At the HSEsol level, the (100) surface of HgZn4Te5 (I-4m2) (8.7 Å film) shows a theoretical smallest direct gap of 2.022 eV.
At the HISS level, a sheet of TiP2O6F2 (P-3m1) (2 layers) shows a theoretical smallest direct gap of 4.984 eV and a hole mass (harmonic mean over directions) of 1.180 m_e.
In the lab, bulk Zn2SrP2 (P-3m1) shows a smallest direct gap of 1.89 eV (powder, diffuse reflectance). At the HSE06 level, the (101) surface plane of Zn₂SrP₂ (I4/mmm) (film 11.2 angstroms in thickness) shows a theoretical smallest direct gap of 1.752 eV.
According to HISS, the (112̄0) surface plane of CuSiAsS (R3m) (film 9.4 angstroms in thickness) has a theoretical smallest direct gap of 1.508 eV.
At the HSEsol level, a slab cut parallel to the (010) plane of ZnBaP (slab thickness of about 12 Å, surface indexed in the ordered cell) shows a theoretical smallest direct gap of 0.653 eV.
According to GW (G₀W₀@r2SCAN), a 2D sheet of TeSe₂ (C2) (1-layer slab) has a theoretical smallest direct gap of 3.595 eV.
At the HSE06 level, the (100) surface of Rb2PdH4 (I4/mmm) (9.0 Å film) shows a theoretical smallest direct gap of 3.819 eV.
At the HSE06 level, the (010) surface plane of ZnHgBe₂Se₄ (Cm) (film 3.9 angstroms in thickness) shows a theoretical smallest direct gap of 3.474 eV.
At the PBE0@PBE level, the (010) surface plane of K₂RbCl₃ (Immm) (film 12.7 angstroms in thickness) shows a theoretical smallest direct gap of 6.872 eV.
According to HSE06, HgCs₄P₂ (R3̄m) has a theoretical smallest direct gap of 1.632 eV.
At the HISS level, the (010) surface plane of GeSi₂ (P2₁/m) (7.8 Å film with H-terminated surfaces) shows a theoretical smallest direct gap of 2.218 eV.
At the HSE06 level, the (010) surface plane of Sc₂Ge₂Te₅ (Cm) (film 5.8 angstroms in thickness) shows a theoretical smallest direct gap of 1.996 eV.
At the HSE06 level, Rb₂Cs₃I₅ (C2/m) shows a theoretical smallest direct gap of 4.812 eV.
According to HSEsol+SOC, YLuO₄ (Cm) has a theoretical smallest direct gap of 5.832 eV.
At the r2SCAN level, the (11-20) surface of Ga4NP2Sb (P3m1) (3.8 Å film) shows a theoretical smallest direct gap of 2.239 eV.
At the HSE12 level, Tl₅LaTe₄ (C2/m) shows a theoretical smallest direct gap of 1.903 eV.